Simulation summary

[MACE-MPA-0 (machine-learned potential)] HfGeO4 (Cmmm, orthorhombic): wavenumber of the lowest-lying optical phonon at the Brillouin zone centre (negative if imaginary) = 134.4 1/cm
[r2SCAN meta-GGA] SrCuSF (P4/nmm, tetragonal): wavenumber of the lowest-lying optical phonon at the Brillouin zone centre (negative if imaginary) = 69.07 1/cm, one-third of the trace of the high-frequency dielectric tensor = 4.889, mean long-wavelength refractive index = 2.211, linear birefringence (e-ray index minus o-ray index) = -0.337
[optPBE-vdW] Hf2TaNi (P4/mmm): wavenumber of the lowest-lying optical phonon at the Brillouin zone centre (negative if imaginary) = 87.48 1/cm
[SOGGA] Sr2IrH5 (I4mm): wavenumber of the lowest-lying optical phonon at the Brillouin zone centre (negative if imaginary) = 114.4 1/cm
[r2SCAN meta-GGA] In2Ga2P2SbAs (P2): wavenumber of the lowest-lying optical phonon at the Brillouin zone centre (negative if imaginary) = 58.08 1/cm
[DFT (PBEsol)] Ga3AsBi2 (P3m1, trigonal) (remark: metallic, and in good metals electrons carry most of the heat; the lattice part leaves out scattering by electrons, so may be too high): wavenumber of the lowest-lying optical phonon at the Brillouin zone centre (negative if imaginary) = 27.68 1/cm, mean κ_lat (T = 300 K) = 6.718 W/mK, phonon thermal conductivity κph in the plane normal to c at room temperature = 7.026 W/mK, isotopically pure lattice thermal conductivity κ_pure at room temperature, averaged over x, y and z = 6.752 W/mK
[r2SCAN meta-GGA] MgIrAgAl (F-43m, cubic): wavenumber of the lowest-lying optical phonon at the Brillouin zone centre (negative if imaginary) = 114.9 1/cm, λ = 0.268, mean free path le of conduction electrons at room temperature = 19.23 nm
[DFT (PBEsol)] K2CaH3F (Immm, orthorhombic), -1% (001) biaxial strain: wavenumber of the lowest-lying optical phonon at the Brillouin zone centre (negative if imaginary) = 65.99 1/cm
[r2SCAN meta-GGA] MgHg3S2Te2 (R3m, rhombohedral): wavenumber of the lowest-lying optical phonon at the Brillouin zone centre (negative if imaginary) = 17.18 1/cm
[GFN1-xTB (tight binding)] ordered Sn0.9Si0.1 (R3m, rhombohedral): wavenumber of the lowest-lying optical phonon at the Brillouin zone centre (negative if imaginary) = 19.77 1/cm
[MACE-MPA-0+D3(BJ) (machine-learned potential)] CN (Pnnm, orthorhombic), under uniaxial strain of +0.5% in the [010] direction: wavenumber of the lowest-lying optical phonon at the Brillouin zone centre (negative if imaginary) = 286.9 1/cm
[DFT (PBEsol)] chalcopyrite CuGaS2, -1.5% (001) biaxial strain: wavenumber of the lowest-lying optical phonon at the Brillouin zone centre (negative if imaginary) = 84.36 1/cm
[DFT (PBEsol)] SrLaAg2Ga2 (P-3m1), +2.4% uniaxial strain along [11-20]: wavenumber of the lowest-lying optical phonon at the Brillouin zone centre (negative if imaginary) = 68.88 1/cm
[vdW-DF-cx] Ir3Ga (P4/mmm, tetragonal): wavenumber of the lowest-lying optical phonon at the Brillouin zone centre (negative if imaginary) = 87.81 1/cm
[HSE06 hybrid DFT] Ba2Zn2Al (Immm, orthorhombic), lattice parameters set to Sr2Zn2Al values: wavenumber of the lowest-lying optical phonon at the Brillouin zone centre (negative if imaginary) = 63.72 1/cm
[HSE06 hybrid DFT] Hf2WN3 (Immm, orthorhombic): wavenumber of the lowest-lying optical phonon at the Brillouin zone centre (negative if imaginary) = -113.7 1/cm
[PET-OMat-S (machine-learned potential)] Al3BP3Sb (P3m1), at 2 GPa: wavenumber of the lowest-lying optical phonon at the Brillouin zone centre (negative if imaginary) = 55.19 1/cm
[r2SCAN meta-GGA] ReRh2 (Cmcm, orthorhombic), external pressure of 2.5 GPa: wavenumber of the lowest-lying optical phonon at the Brillouin zone centre (negative if imaginary) = 102.6 1/cm
[MACE-MPA-0 (machine-learned potential)] MgCd2Hg2Se5 (I-4m2, tetragonal): wavenumber of the lowest-lying optical phonon at the Brillouin zone centre (negative if imaginary) = 17.50 1/cm
[r2SCAN meta-GGA] Hf2RuCu (Fm-3m, cubic), under uniaxial strain of -1.6% in the [110] direction: wavenumber of the lowest-lying optical phonon at the Brillouin zone centre (negative if imaginary) = 116.3 1/cm
[PET-OMat-S (machine-learned potential)] Ti4PSb3 (Cmmm): wavenumber of the lowest-lying optical phonon at the Brillouin zone centre (negative if imaginary) = 42.40 1/cm
[HSE06+D3] PbCdBr2I2 (C2/m), +3.38% shear strain between [010] and [001]: wavenumber of the lowest-lying optical phonon at the Brillouin zone centre (negative if imaginary) = 33.08 1/cm
[r2SCAN meta-GGA] Hf2SiN (P6_3/mmc, hexagonal): wavenumber of the lowest-lying optical phonon at the Brillouin zone centre (negative if imaginary) = 69.08 1/cm
[r2SCAN+rVV10] tungstenite (WS2) (P6_3/mmc, hexagonal): wavenumber of the lowest-lying optical phonon at the Brillouin zone centre (negative if imaginary) = 24.88 1/cm, mean κ_lat (T = 300 K) = 133.8 W/mK, phonon thermal conductivity κph in the plane normal to c at room temperature = 199.2 W/mK, isotopically pure lattice thermal conductivity κ_pure at room temperature, averaged over x, y and z = 185.9 W/mK; vs measured: thermal conductivity 53 W/(m K) (bilayer), thermal conductivity 124 W/(m K) (in the basal plane, 295 K)